- Sc2O3 [R-3c]: r2SCAN bulk elastic modulus 189 GPa [expt.: Sc2O3 (Ia-3): bulk modulus 189 GPa (powder, equation of state)]
- MgCaSi2N4 [Pc]: r2SCAN+rVV10 modulus of rigidity (G) 88 GPa, E 223 GPa
- Pt9Ni3Ti3Sc [P4/mmm], neutral V_Ni: r2SCAN change in net spin moment caused by a single vacancy 0.00 Bohr magnetons
- La9YAl2N5 [P4/mmm]: r2SCAN net magnetic moment μ 0.00 Bohr magnetons per atom
- Li2TeO4 [P4_122]: r2SCAN+rVV10 modulus of rigidity (G) 47 GPa, E 117 GPa
- Al2Sr2C2O [R-3m]: r2SCAN volume 15.0 Å^3/atom
- Hf3InS6 [R-3m]: r2SCAN+rVV10 calculated band gap 0.00 eV
- Mg3Cr2O9 [Cmcm]: r2SCAN energy relative to competing phases 32 meV/atom
- Ga2Al2Sb3As [P-4m2]: r2SCAN+rVV10 mass per unit volume 4.85 g/cm³, E_coh per atom 3.41 eV/atom
- Ni4KO8 [R-3m]: r2SCAN volume 13.6 Å^3/atom
- cubic perovskite FeBaO3: r2SCAN+U modulus of rigidity (G) 94 GPa, E 234 GPa
- orthorhombic LiO2: r2SCANh calculated minimum direct band gap 1.80 eV, mass per unit volume 2.39 g/cm³, energy relative to competing phases 52 meV/atom
- NaAg16Hg6RuSi8O32 [C2]: r2SCAN mass per unit volume 6.95 g/cm³, energy relative to competing phases 105 meV/atom, E_coh per atom 4.15 eV/atom
- Al2GaLiO2N2 [Pmc2_1]: a calculation of effective masses (r2SCAN on HSE06's structure, without spin-orbit coupling) (remark: or more) effective hole mass m_h* along the direction of largest mass 50 m₀
- GdY2Sc3O12 [P1]: r2SCAN volume 11.8 Å^3/atom
- TaAu3Zn2O6 [C2/m]: HSE06 calculated minimum direct band gap 1.94 eV, calculated band gap with SOC 1.73 eV
- Al2Ru2SrB [P4/mmm]: r2SCAN ΔE_f -0.52 eV/atom
- Sc3TiAs4 [P63/mmc]: r2SCAN mass per unit volume 5.08 g/cm³, energy relative to competing phases 17 meV/atom, E_coh per atom 4.97 eV/atom, density of states at the Fermi energy 0.23 per eV per atom
- ScK2Te2 [P-3m1]: r2SCAN+rVV10 mean surface energy of the equilibrium morphology 0.28 J m⁻², equilibrium crystal shape (ECS) flatness 1.39, degree of elongation of the equilibrium particle shape 1, formation energy of a 5 nm nanoparticle -1.075 eV/atom
- RbY21Ni14Si14Cl14 [R-3]: r2SCAN+rVV10 bulk elastic modulus 23 GPa
- Cs2B12H12 [Fm-3]: r2SCAN net magnetic moment μ 0.00 Bohr magnetons per atom
- AlLiCs2As2 [Ibam], (010)-oriented surface: r2SCAN+rVV10 ionization potential (semilocal DFT) 1.47 eV, semi-local DFT electron affinity (EA) -0.24 eV
- ZrCo2Si2 [Pbcm], (100) surface: r2SCAN work function φ 4.93 eV
- W3Mg4O14 [P-1]: r2SCAN+U mass per unit volume 6.17 g/cm³, energy relative to competing phases 53 meV/atom, density of states at the Fermi energy 0.09 per eV per atom
- AlTiAsO6 [P321]: HSE06 net magnetic moment μ 0.00 Bohr magnetons per atom
- Zn8Cu16PbSi7Te16S16 [P2]: r2SCANh calculated band gap 0.87 eV
- Zn35OTe27S7 [P1]: HSEsol net magnetic moment μ 0.00 Bohr magnetons per atom
- Ga2Fe3 [R-3m], (10-11)-oriented surface: r2SCAN work function φ 4.42 eV
- Al3LiCsSbTe4 [Pmm2]: HSE06 calculated band gap 1.82 eV
- Cu2ZnGeO4 [I-42d]: HSE06 calculated band gap 2.06 eV
- AlBeZnCuTe4 [I-4]: HSE06 calculated band gap 2.59 eV
- chalcopyrite MgSnAs2 [I-42d], Li on Mg's site: a hydrogen-like model (on r2SCAN+rVV10's band mass) (remark: a hydrogen-like estimate) deepest defect level measured from the nearest band edge 0.03 eV, dopant acceptor level above the VBM 0.03 eV